First-principles data

Within DFT (r2SCAN), orthorhombic Ti<sub>2</sub>Co<sub>2</sub>Cu intermetallic in Immm (remark: without LO-TO splitting) is found to have a highest Γ-point phonon frequency of 329 cm^-1.
rhombohedral sodium manganese trichloride in R-3 (under biaxial strain of +3% in the (11-20) plane) was studied in DFT (r2SCAN) (remark: without LO-TO splitting), where its highest Γ-point phonon frequency equals 240 cm^-1.
monoclinic Ta<sub>3</sub>Nb<sub>3</sub>As<sub>3</sub>Sb<sub>2</sub>P in C2 (under biaxial strain of -0.75% in the (001) plane) was studied in PET-MAD-S 1.6+D3(BJ) (machine-learned potential) (remark: without LO-TO splitting), where its highest Γ-point phonon frequency equals 352 cm^-1.
monoclinic AuGeTaO<sub>5</sub> in C2/c was studied in DFT (PBEsol) (remark: without LO-TO splitting), where its highest Γ-point phonon frequency equals 907 cm^-1.
Sn6SiC in P3m1 (+1.5% biaxial strain in the (0001) plane) was studied in PET-OMat-S (machine-learned potential) (remark: without LO-TO splitting), where its highest Γ-point phonon frequency equals 494 cm^-1.
Within DFT (r2SCAN), rhombohedral ordered Mg<sub>0.2</sub>Cd<sub>0.2</sub>Hg<sub>0.6</sub>S in R3m (remark: without LO-TO splitting) is found to have a highest Γ-point phonon frequency of 359 cm^-1.
trigonal HfZrPtSe<sub>6</sub> (hafnium zirconium platinum selenide) in P3m1 (sheared by +3.38% between the [11-20] and [1-100] axes) was studied in r²SCAN+D3(BJ) (remark: without LO-TO splitting), where its highest Γ-point phonon frequency equals 268 cm^-1.
Experimentally, unstrained NiWO4 (wolframite, monoclinic, P2/c) has a highest zone-centre phonon of 891 cm⁻¹ (powder, Raman). NiWO4 in P2/c (+1% biaxial strain in the (001) plane) was studied in DFT (PBEsol) (remark: not the ground state; without LO-TO splitting), where its highest Γ-point phonon frequency equals 822 cm^-1.